hexagonal PtSn by rVV10 → calculated energy band gap 0.0 eV; vs measured: band gap 0 eV (B8_1, a metal, no gap)
Ba₂SbCl (space group No. 166) by PBE0@PBE → calculated energy band gap 2.0 eV
In₄GaPSb₄ (space group No. 160) by revTPSS → calculated energy band gap 0.0 eV
CsHO (space group No. 36), on the lattice of FrHO by r2SCAN+D3(BJ)+SOC → calculated energy band gap 4.3 eV
Zr2Te3SeCl4 (space group Cm), +3% shear strain between [100] and [010] by r2SCAN0 → calculated energy band gap 2.3 eV
In₄AlGaP₂As₄ (space group No. 8), +1.5% biaxial strain in the (001) plane, other dimensions held by DFT-r2SCAN → calculated energy band gap 0.4 eV
GaSnSe₃ (space group No. 162), -0.75% biaxial strain in the (0001) plane by r2SCAN+rVV10 → calculated energy band gap 0.3 eV
Li₂CdSiS₂Te₂ (space group No. 42) by DFT-PBEsol → calculated energy band gap 0.7 eV
HfFe4Au (space group F-43m) by DFT-HSE06 → calculated energy band gap 0.0 eV
Ti3GeO8 (space group P-4m2), on the lattice of Sn3GeO8 by HISS+SOC → calculated energy band gap 4.3 eV
V2Cu (space group Fmmm) by DFT (LDA) → calculated energy band gap 0.0 eV
BC8 Si, +2.4% uniaxial strain along [111], other dimensions held by DFT-PBEsol → calculated energy band gap 0.0 eV; vs measured: unstrained Si (Ia-3): band gap 0.03 eV (far-infrared transmission)
BaCa₃Te₄ (space group No. 123) by DFT-HSE06 → calculated energy band gap 2.2 eV
K₂PBr₅ (space group No. 107), on the lattice of K2PCl5 by DFT-HSE06 → calculated energy band gap 2.9 eV
ZrIn₂Al (space group No. 119) by DFT-HSE06 → calculated energy band gap 0.0 eV
K2NiF4-type Ca₂SiO₄ by HSE12 → calculated energy band gap 6.7 eV